monoclinic AlCu (space group P2$_{1}$/m, #11) was studied in GGA-PBEsol, where its volume per atom equals 13.3 Å³ per atom. In the lab, AlCu (C2/m) shows a volume of 14.03 Å³/atom (diffraction).
Within B1WC, a neutral gallium-on-aluminum antisite defect (site 1 of 3) in tetragonal YGaAl$_{6}$N$_{8}$ (space group P$\bar{4}$2m, #111) (32-atom cell) is found to have a calculated widest gap in the density of states around E$_{F}$ of 3.902 eV and a calculated occupied-unoccupied gap of 3.902 eV.
Substitutional sulfur on the oxygen site in cubic Sr$_{2}$ZrMnO$_{6}$ (space group Fm$\bar{3}$m, #225) (1 in 24) was studied in r²SCAN (remark: not the ground state), where its ⟨d$_{NN}$⟩ (dopant site, 2-fold coordination) equals 2.238 Å and its ΔV/V (per-atom volumes) equals 3.466 %.
Within r²SCAN, the (10$\bar{1}$0) surface of hexagonal Ti$_{3}$Co$_{2}$Ga$_{3}$ (space group P$\bar{6}$2m, #189) (17.1 Å film) is found to have a DOS within ~0.2 eV of E$_{F}$ of 0.637 states/eV per atom.
Within HSE06, the (100) surface of tetragonal Sc$_{3}$Se (space group I$\bar{4}$, #82) (11.0 Å film) is found to have a calculated bandgap energy of 0.00 eV.
Within GGA-PBEsol, a neutral indium-on-rhodium antisite defect in rhombohedral Ca$_{2}$RhIn$_{3}$ (space group R$\bar{3}$m, #166) (24-atom cell, from the pure elements) (remark: doubtful: the cell, or its vacuum, may be too small for this result) is found to have a defect formation enthalpy ΔH$_{f}$ of 0.47 eV.
Within r²SCAN, the (100) surface of tetragonal Na$_{3}$GaI$_{4}$ (space group I4/mmm, #139) (12.8 Å film) is found to have a conduction band minimum below the vacuum level of 2.22 eV.
The (001) surface of SbAlTe3 (space group P-1) (21.5 Å film) was studied in N12-SX, where its calculated bandgap energy equals 0.36 eV.
Within GGA-PBEsol, S substituting for O (site 3 of 4) in Cu4In3GaO8 (space group P2/m) (1 in 16) is found to have a ΔE$_{sub}$ of 2.41 eV.
Within HSE06, the (100) surface of monoclinic V$_{5}$Mo$_{7}$ (space group C2/m, #12) (12.9 Å film) (remark: doubtful: it includes the strain energy of another functional's geometry) is found to have a specific surface energy of 3.17 J/m².
Within PBEsol+DMFT, cubic Ti$_{3}$SnC (space group Pm$\bar{3}$m, #221) is found to have a maximum PM-phase persistent d-shell moment of 0.252 μ_B, a largest instantaneous d-shell moment m$_{inst}$ of 1.629 μ_B and a quasiparticle mass enhancement of 1.286.
Within HSE06, the (11-20) surface of KBiSeTe (space group R3m) (8.7 Å film) is found to have a conduction band minimum below the vacuum level of 2.70 eV.